| Crystal | Space group | System | Theory | Remark | Computed band gap [eV] | observed |
|---|---|---|---|---|---|---|
| intermetallic Ir3Cd7 | Im-3m | - | optB88-vdW | - | 0.00 | - |
| lithium indium lead oxide (LiInPb2O6) | P-31m | in the LiGaPb2O6 lattice | r²SCAN | - | 0.72 | - |
| intermetallic WAl | I4_1/amd | - | GGA-PBEsol | - | 0.00 | - |
| CdMg7S6Se2 | P3m1 | - | HSEsol | - | 3.28 | - |
| intermetallic CoPd4In3 | P2/m | - | HSE | - | 0.00 | - |
| C18H16O4S2 | P2_1/c | - | M11 | - | 8.14 | - |
| Nb3WSi2C6 | P3m1 | - | HSE | - | 0.00 | - |
| Ca3SiO | Imma | (010) in-plane biaxial strain of -3% | HSE | - | 0.29 | unstrained Ca3SiO (Imma): band gap = 0.87 eV (powder, diffuse reflectance) |
| NbMoPt6 | P4/mmm | -1.5% biaxial strain in the (001) plane | GGA-PBEsol | - | 0.00 | - |
| tantalum tungsten selenide (TaW3Se8) | Imm2 | uniaxial strain ε = +1% along [100] | GFN1-xTB (tight binding) | - | 0.00 | - |
| Al6Te2Se3S | P3m1 | - | LDA | - | 0.94 | - |
| AlNiAsSe | R3m | in the ZnAlAsSe lattice | HISS | - | 0.00 | - |
| intermetallic Ti2TaW6 | C2/m | - | r2SCAN-L | - | 0.00 | - |
| tantalum hafnium carbide (Ta2HfC) | P6_3/mmc | 15 GPa | HSE | - | 0.00 | - |
| Zn2Ni4RuCoC2 | I4/mmm | - | HSE | - | 0.00 | - |
| intermetallic Zr2AgNi3In2 | P-4m2 | uniaxial strain ε = -3% along [001] | GGA-PBEsol | - | 0.00 | - |
| rubidium fluoride (RbF5) | I4_1/amd | in the KF5 lattice | HLE17 | - | 1.27 | - |
| MgTlSbBr6 | P-31m | - | SCAN+rVV10 | doubtful: it relaxed to a cell whose proportions differ from the given one's by over 8% | 1.55 | - |
| GaInS2Se | Cmc2_1 | - | PBEsol+D3 | - | 1.39 | - |
| strontium gold germanide (SrAuGe2) | Cmcm | (001) in-plane biaxial strain of -1% | GGA-PBEsol | - | 0.00 | - |
| ordered Al0.75In0.25N | Pm-3m | - | HSEsol | - | 3.20 | - |
| CBr3F3Ge | C2/m | on the lattice of CCl3F3Ge | HSE06+D3 | - | 4.74 | - |
| Hf4Co | Ibam | - | rMS-RPBEl | - | 0.00 | - |
| AlGaPAs | Pmm2 | ε_biax = -3% in the (001) plane, all other strains zero | sX-LDA | - | 1.31 | - |
| intermetallic Co2Pd2Ni3 | Cm | - | HSE | - | 0.00 | - |
| CS2 | Pbcn | - | rVV10 | - | 2.51 | - |
| rubidium sodium cobalt hydride (Rb2NaCoH6) | P-3m1 | +2.4% [0001]/[1-100] shear strain | GGA-PBEsol | - | 1.86 | - |
| intermetallic Ti6MoCo5 | Immm | - | PBEsol+DMFT | - | 0.00 | - |
| Sr2LaWO6 | C2/m | - | GGA-PBEsol | - | 0.00 | - |
| gallium oxide (Ga2O3) | Pnma | uniaxial strain ε = +2.25% along [100] | r2SCAN+D4 | - | 2.06 | unstrained Ga2O3 (C2/m): band gap = 4.8 eV |
| Zn2Sn2SiO8 | C2/m | - | vdW-DF3-opt1 | - | 1.54 | - |
| intermetallic ZrCoNiZn | F222 | (110) in-plane biaxial strain of -3% | LDA | - | 0.00 | - |